cubic perovskite KMgF3: theory against experiment

Electronic dielectric constant: experiment: 1.85 (single crystal, infrared reflectivity at room temperature); 2.04 (cubic perovskite) | calculated: DFT (LDA) 2.135; PBEsol+D3(BJ) 2.126; DFT-PBE 2.05
Highest zone-center phonon (calculated without LO-TO splitting): experiment: 456.7 cm⁻¹ (single crystal, infrared reflectivity at room temperature) | calculated: DFT-PBE 429.2 cm⁻¹; PBEsol+D3(BJ) 493.8 cm⁻¹; DFT (LDA) 521.8 cm⁻¹; SevenNet-l3i5+D3(BJ) (machine-learned potential) 456.8 cm⁻¹; RPBE 377.8 cm⁻¹
Poisson's ratio: experiment: 0.233 (cubic perovskite, 293 K, Hill average of single-crystal elastic constants, ultrasonic pulse); 0.234 (cubic perovskite, 298 K, Hill average of single-crystal elastic constants, ultrasonic pulse) | calculated: SevenNet-0 (machine-learned potential) 0.241; DFT-PBE 0.234